Within PBEsol, Ti$_7$MoN$_8$ (space group No. 10) is found to have a volume of 9.4 Å³ per atom.

Within rev-vdW-DF2, HfWS$_2$Te$_2$ (space group No. 187) is found to have a volume of 23.4 Å³ per atom.

CdZn7O8 (space group Amm2) was studied in MACE-MPA-0 (machine-learned potential), where its volume equals 12.9 Å³ per atom.

Within PET-OMat-S (machine-learned potential), WHfO$_4$ (space group No. 7) is found to have a volume of 11.9 Å³ per atom.

ordered ZnS$_{0.5}$Se$_{0.5}$ (space group No. 156) (at 1 GPa) was studied in Stillinger-Weber (force field), where its volume equals 21.1 Å³ per atom.

Within rigid-ion Morse (force field), Ba2ZrTiO6 (space group Fm-3m) (+3% uniaxial strain along [001]) is found to have a volume of 13.9 Å³ per atom.

SnInCuAu$_2$ (space group No. 156) was studied in PET-OMAD-S (machine-learned potential), where its volume equals 19.4 Å³ per atom.

Within LDA, Ga5P2As3 (space group I-4m2) (-2.4% biaxial strain in the (001) plane) is found to have a volume of 20.5 Å³ per atom.

Within r2SCAN, bcc Fe is found to have a volume of 11.7 Å³ per atom. In the lab, it shows a volume of 11.73 Å³/atom (diffraction).

Within SevenNet-l3i5 (machine-learned potential), SnSi$_2$Ge$_3$ (space group No. 156) (under uniaxial strain of -1% in the [0001] direction) is found to have a volume of 24.1 Å³ per atom.

In4SbP3 (space group P-43m) (+4.5% biaxial strain in the (001) plane) was studied in PET-OMAD-S (machine-learned potential), where its volume equals 28.4 Å³ per atom.

ordered Hf$_{0.5}$Zr$_{0.5}$N (space group No. 187) (-2.4% (0001) biaxial strain) was studied in PET-MAD-S 1.6 (machine-learned potential), where its volume equals 11.3 Å³ per atom.

trigonal Se (space group No. 154) was studied in PBE+D3(BJ), where its volume equals 24.2 Å³ per atom. When Se (P3221) is measured, the volume is 27.10 Å³/atom (diffraction).

L12 PtNi$_3$ was studied in LDA, where its volume equals 11.3 Å³ per atom.

Within revPBE+D3(BJ), demicheleite-(Br) (BiSBr) (space group No. 62) (-4.5% (100) biaxial strain) is found to have a volume of 24.6 Å³ per atom. Experiment gives unstrained BiSBr (Pnma) a volume of 26.00 Å³/atom (diffraction).

Ru$_2$Sr$_3$S$_7$ (space group No. 12) (at 1 GPa) was studied in PET-MAD-S 1.6 (machine-learned potential), where its volume equals 21.6 Å³ per atom.